Benchmark for orthorhombic ZnSb (Pbca)

### Debye temperature
| source | value | notes |
|---|---|---|
| r2SCAN meta-GGA | 266 K | calculated |
| HSE06 hybrid DFT | 263 K | calculated |
| PBE0 | 267 K | calculated |
| GGA-PBE | 241 K | calculated |
| r²SCANh | 274 K | calculated |
| GGA-PBEsol | 253 K | calculated |
| rVV10 | 235 K | calculated |
| optB86b-vdW | 244 K | calculated |
| optB88-vdW | 240 K | calculated |
| vdW-DF-cx | 248 K | calculated |
| vdW-DF2 | 160 K | calculated |
| OFR2 | 264 K | calculated |
| revPBE+D3 | 248 K | calculated |
| DFT-LDA | 263 K | calculated |
| expt. | 248 K | orthorhombic ZnSb, single crystal, calorimetric, heat capacity |
| expt. | 225 K | orthorhombic, 80 K |

### Poisson's ratio
| source | value | notes |
|---|---|---|
| SCAN | 0.251 | calculated |
| PBE+D3 | 0.268 | calculated |
| vdW-DF2 | 0.322 | calculated |
| HSE06 hybrid DFT | 0.238 | calculated |
| PBE0 | 0.237 | calculated |
| B3LYP | 0.223 | calculated |
| BLYP | 0.227 | calculated |
| r2SCAN meta-GGA | 0.24 | calculated |
| HSEsol | 0.244 | calculated |
| MS2 | 0.267 | calculated |
| GGA-PBEsol | 0.264 | calculated |
| DFT-LDA | 0.263 | calculated |
| vdW-DF3-opt2 | 0.257 | calculated |
| GGA-PBE | 0.251 | calculated |
| expt. | 0.253 | single crystal, 300 K, Hill average of ultrasonic elastic constants |

### Band gap
| source | value | notes |
|---|---|---|
| HSE06@PBE | 0.50 eV | calculated |
| r2SCAN meta-GGA | 0.36 eV | calculated |
| BEEF-vdW | 0.00 eV | calculated |
| r²SCAN's gap plus its shift to 300 K, by r²SCAN's harmonic phonons, and in part a learned potential's expansion of a structure that it relaxed and DFT didn't, on the r²SCAN structure | 0.25 eV | calculated |
| HSE06 hybrid DFT | 0.62 eV | calculated |
| revPBE | 0.00 eV | calculated |
| HSE06+D3 | 0.59 eV | calculated |
| HSE06, on the r²SCAN structure | 0.58 eV | calculated |
| HISS, on the r²SCAN structure | 0.79 eV | calculated |
| GGA-PBE | 0.00 eV | calculated |
| DFT-LDA | 0.00 eV | calculated |
| optB88-vdW | 0.00 eV | calculated |
| PBE+D3 | 0.00 eV | calculated |
| GGA-PBEsol | 0.00 eV | calculated |
| expt. | 0.5 eV | orthorhombic, indirect |
| expt. | 0.53 eV | orthorhombic Pbca |